Calculated properties

Task: estimate the r2SCAN+D4 result for berthierite (FeSb2S4).
Answer: lattice parameter a 11.470 Å, length of lattice vector b 3.744 Å and lattice parameter c 14.148 Å
Experiment gives it a = 11.401, b = 3.758, c = 14.148 Å (diffraction, on the paper's own axes).

Q: What does BEEF-vdW give for YCu in Pm-3m?
A: The lattice parameter a is 3.497 Å.
In experiments on it, a = 3.476 Å (CsCl type, 298 K).

Q: What does r2SCAN+D4 give for iodine monochloride in #14?
A: The lattice parameter a is 12.101 Å, the length of lattice vector b is 4.355 Å, the lattice parameter c is 11.749 Å and the angle between the a and c axes is 115.64 deg.

Q: What does vdW-DF2 give for rutile iron(II) fluoride in #136?
A: The lattice parameter a is 4.772 Å and the lattice parameter c is 3.413 Å.
When FeF2 (P42/mnm) is measured, a = 4.69, c = 3.31 Å (rutile).

Q: What does rev-vdW-DF2 give for olivine-type Cd2GeO4 in Pnma?
A: The lattice parameter a is 11.232 Å, the length of lattice vector b is 6.622 Å and the lattice parameter c is 5.251 Å.
Experimentally, it has a = 11.12, b = 6.57, c = 5.19 Å (diffraction, on the paper's own axes).

Q: What does r2SCAN give for rock-salt europium selenide?
A: The lattice parameter a is 6.122 Å.
As measured, EuSe (Fm-3m) has a = 6.191 Å (298 K).

Task: estimate the B3LYP result for barium orthovanadate in #166.
Answer: lattice parameter a 5.889 Å and lattice parameter c 21.433 Å
Experiment gives Ba3V2O8 (R-3m) a = 5.762, c = 21.29 Å (Sr3(PO4)2 type, single crystal, X-ray diffraction).

Task: estimate the LAK result for Ag2NbS8P2 in #62.
Answer: lattice parameter a 12.543 Å, length of lattice vector b 27.046 Å and lattice parameter c 6.920 Å
In the lab, it shows a = 12.219, b = 26.372, c = 6.752 Å (diffraction, on the paper's own axes).

Q: What does r2SCANh give for Bi2SrO6 in #162?
A: The lattice parameter a is 5.544 Å and the lattice parameter c is 5.359 Å.
Measurements on Bi2SrO6 (P-31m) find a = 5.541, c = 5.34 Å (diffraction).

Q: What does revPBE give for rock-salt holmium nitride?
A: The lattice parameter a is 4.903 Å.
When HoN (Fm-3m) is measured, a = 4.874 Å (diffraction).

Q: What does rev-vdW-DF2 give for Heusler Pd2ZrAl in Fm-3m?
A: The lattice parameter a is 6.426 Å.
Measurements on it find a = 6.406 Å (polycrystal, powder XRD).

Q: What does vdW-DF-cx give for cubic Laves phase Fe2Zr?
A: The lattice parameter a is 6.940 Å.
In experiments on it, a = 7.087 Å (diffraction).

Q: What does r2SCAN+D4 give for InNd4SbS9 in #96?
A: The lattice parameter a is 10.157 Å and the lattice parameter c is 27.952 Å.
Experimentally, it has a = 10.072, c = 27.829 Å (293 K, diffraction).

Task: estimate the vdW-DF3-opt2 result for cerussite (PbCO3) in Pnma.
Answer: lattice parameter a 6.073 Å, length of lattice vector b 5.201 Å and lattice parameter c 8.526 Å
When it is measured, a = 5.19 Å (oP20, on the paper's own axes).

Task: estimate the r2SCAN0 result for chalcopyrite copper aluminum ditelluride.
Answer: lattice parameter a 6.058 Å and lattice parameter c 11.917 Å
When CuAlTe2 (I-42d) is measured, a = 5.976, c = 11.8 Å (chalcopyrite, 298 K).

Task: estimate the PBE result for marcasite-type osmium diphosphide.
Answer: lattice parameter a 5.128 Å
Measurements on it find a = 5.101, b = 5.902, c = 2.918 Å (diffraction, on the paper's own axes).

Task: estimate the r2SCAN+D3 result for lead germanate in #143.
Answer: lattice parameter a 10.205 Å and lattice parameter c 10.655 Å
When it is measured, a = 10.19, c = 10.624 Å (ferroelectric, trigonal P3).

Q: What does BLYP give for olivine-type Mg2GeSe4?
A: The lattice parameter a is 13.872 Å, the length of lattice vector b is 8.079 Å and the lattice parameter c is 6.488 Å.

Task: estimate the BLYP result for orthorhombic palladium diselenide (remark: it relaxed far from the starting structure).
Answer: lattice parameter a 5.888 Å, length of lattice vector b 6.043 Å and lattice parameter c 17.360 Å
In the lab, it shows a = 5.741, b = 5.866, c = 7.691 Å (powder, on the paper's own axes).

Q: What does BLYP give for khatyrkite (copper dialuminide)?
A: The lattice parameter a is 6.128 Å and the lattice parameter c is 4.992 Å.
Experiment gives it a = 6.066, c = 4.874 Å (θ (tetragonal)).

Q: What does r2SCAN0 give for face-centered cubic silver?
A: The lattice parameter a is 4.117 Å.
Experiment gives Ag (Fm-3m) a = 4.078 Å (fcc, 293 K).

Q: What does RPBE give for GaDy4SbS9 in #41?
A: The lattice parameter a is 13.677 Å, the length of lattice vector b is 14.078 Å and the lattice parameter c is 14.427 Å.
When GaDy4SbS9 (Aea2) is measured, a = 13.476, b = 13.81, c = 14.011 Å (293 K, diffraction, on the paper's own axes).

Q: What does r2SCAN+rVV10 give for hcp Co in P63/mmc?
A: The lattice parameter a is 2.464 Å and the lattice parameter c is 4.004 Å.
As measured, Co (P63/mmc) has a = 2.51 Å (hexagonal).

Task: estimate the HSEsol result for scandium aluminate perovskite.
Answer: lattice parameter a 5.185 Å, length of lattice vector b 7.150 Å and lattice parameter c 4.890 Å
Measurements on it find a = 5.231, b = 7.2, c = 4.936 Å (293 K, diffraction, on the paper's own axes).